First-principles data

Task: estimate the r2SCAN result for a (100)-oriented surface of BaMg₂AgZn [I4mm] (9.1-Å-thick slab).
Answer: surface energy σ 0.67 J m⁻²

Q: What does HSE12 give for a neutral Zr vacancy (site 1 of 3) in Zr6NbC7 [R-3m] (42-atom cell) (remark: doubtful: the cell's symmetry or starting geometry may have kept it from a lower structure)?
A: The density of states within about 0.4 eV of the Fermi energy is 0.198 states/eV per atom.

Task: estimate the r2SCAN result for a neutral Ga vacancy (9-fold site) in Sr2ZnGa2 [C2/m] (30-atom cell, from the pure elements).
Answer: energy of formation 1.24 eV

Task: estimate the r2SCAN result for Ba6Ga5N [R-3c].
Answer: density of states within about 0.4 eV of the Fermi energy 0.453 states/eV per atom

Task: estimate the r2SCAN result for ferric vanadate [Pnc2] (remark: not the ground state).
Answer: maximum local spin moment 3.994 Bohr magnetons
When FeVO4 (P-1) is measured, the ordered moment is 4.51 μB (for Fe, the largest of three sites, along the ellipse's major axis, at 2 K, by neutron diffraction).

Task: estimate the PBEsol result for the Mg_{Au} defect in A15 Ta₃Au (substitution level 1/8).
Answer: density of states within about 0.4 eV of the Fermi energy 1.061 states/eV per atom

Task: estimate the MACE-MPA-0 (machine-learned potential) result for Fe₂CoNi [R3m].
Answer: lowest zone-center optical phonon frequency (negative if imaginary) 73.47 cm⁻¹

Task: estimate the vdW-DF-cx result for ruthenium(IV) oxide [C2/m].
Answer: density of states within about 0.2 eV of the Fermi energy 0.544 states/eV per atom

Task: estimate the HISS result for IrCo₃Ni₂ [P3m1] (remark: doubtful: the run may have ended in a false, metastable or unconverged electronic or spin state).
Answer: magnetic moment per atom 1.37 μB/atom

Task: estimate the r2SCAN result for Sc3HfZr2Ir6 [Cmmm].
Answer: density of states within about 0.4 eV of the Fermi energy 0.533 states/eV per atom and ΔH_mix relative to ScHfIr₂ (P4/mmm) and ScZrIr₂ (P4/mmm) 1.666 meV/atom

Task: estimate the HISS+SOC result for the (100) surface of Ta2RuPt [I4/mmm] (6.1 Å film).
Answer: calculated Eg 0.00 eV

Task: estimate the SCAN+rVV10 result for a (110)-oriented surface of MoIr [P4/mmm] (7.7-Å-thick slab).
Answer: surface energy σ 3.84 J m⁻²

Task: estimate the SevenNet-0 (machine-learned potential) result for Fe₃Al₂Ge [P6₃/mmc] (remark: without LO-TO splitting).
Answer: highest-frequency Γ mode without LO–TO splitting 344 cm⁻¹

Q: What does r2SCAN give for the neutral V_{Al} defect in YAu₂Al₂ [I4/mmm] (25-atom host supercell, chemical potentials taken from the elemental phases)?
A: The energy of formation is 1.75 eV.

Q: What does LDA give for the Pd_{Cu} defect in Hf₄CuP [P4/mcc] (substitution level 1/4) (remark: doubtful: it includes the strain energy of another functional's geometry)?
A: The ΔE_sub is -1.07 eV.

Task: estimate the HSE03+SOC result for a nanosheet of ZrSe₂I₂ [C2/m] (1L).
Answer: calculated Eg 1.80 eV

Q: What does PBEsol give for the Cd_{Li} defect in antifluorite lithia (2.5% Cd-doped)?
A: The net spin magnetization integrated over the cell is 0.999 Bohr magnetons and the maximum local spin moment is 0.172 Bohr magnetons.

Q: What does TM give for the Na_{Sr} defect in SrMg₂InSn [I4mm] (substitution level 1/9)?
A: The density of states within about 0.4 eV of the Fermi energy is 0.282 states/eV per atom.

Q: What does r²SCAN+rVV10 give for a neutral Cr vacancy in CaCr2B6 [Immm] (27-atom cell, from the pure elements) (remark: doubtful: it includes the strain energy of another functional's geometry)?
A: The energy of formation is 2.92 eV.

Task: estimate the r2SCAN result for Al substituting for Sn in Au3SnP7 [P21/m] (1 in 4).
Answer: ΔE_sub -0.98 eV

Task: estimate the PBEsol result for the (110) surface of Cd2ZnSe3 [Cmc21] (12.3 Å film).
Answer: conduction band minimum below the vacuum level 4.34 eV

Task: estimate the MACE-MPA-0 (machine-learned potential) result for a (101̄0)-oriented surface of iron diboride [P6₃/mmc] (4.8-Å-thick slab).
Answer: surface energy σ 2.26 J m⁻²

Task: estimate the MS-B86bl result for a nanosheet of Hf₂PtSe₄Te₂ (remark: doubtful).
Answer: ionization potential (IP) 4.70 eV

Task: estimate the Hartree-Fock result for the neutral V_{Zr} defect (8-fold site) in Zr₃PbO₈ [I4̄2m] (24-atom supercell).
Answer: calculated largest gap near EF 10.98 eV and calculated energy gap between occupied and unoccupied states 10.98 eV